{"formula": "beryllium oxide (BeO)", "sg": "Fm-3m", "xc": "N12", "volume per atom [A^3/atom]": 5.8, "lab value": "BeO (P63mc): volume = 6.90 Å³/atom (diffraction)"}
{"formula": "Nb₁₀PdPt intermetallic", "sg": "C2/m", "xc": "PET-OMAD-S (machine-learned potential)", "bulk modulus [GPa]": 171}
{"formula": "Sr₃Bi₂Se₄Te₂", "sg": "R-3m", "case": "at the lattice parameters of Sr₃Bi₂S₄Te₂", "xc": "rVV10", "modulus of rigidity (Hill average) [GPa]": 28.86, "Young's modulus (Voigt–Reuss–Hill average) [GPa]": 74.22, "elastic constant C11 [GPa]": 96.29, "elastic constant C12 [GPa]": 31.60, "elastic constant C13 [GPa]": 45.69}
{"formula": "cesium indium selenide (CsInSe)", "sg": "P4/nmm", "xc": "rMS-RPBEl", "volume per atom [A^3/atom]": 41.1}
{"formula": "Pb2NbTaO6", "sg": "P4/mmm", "xc": "r2SCAN-L", "average DOS within approximately ±0.2 eV of the Fermi level [states/eV per atom]": 0.432}
{"formula": "Cu2ZnSnSe2Te2", "sg": "C2", "case": "+2.25% uniaxial strain along [001]", "xc": "r²SCAN", "energy difference ΔE with respect to the unstrained lattice [meV atom⁻¹]": 1.749, "axial stress under uniaxial loading (tensile positive) [GPa]": 1.036}
{"formula": "zirconium titanium sulfide (ZrTi₅S₈)", "sg": "Cmmm", "case": "-1.5% [001] uniaxial strain", "xc": "PBEsol", "volume per atom [A^3/atom]": 16.4}
{"formula": "SrCaPd₂CuGe₃", "sg": "P1", "case": "+2% [001] uniaxial strain", "xc": "BEEF-vdW", "average DOS within approximately ±0.4 eV of the Fermi level [states/eV per atom]": 0.565}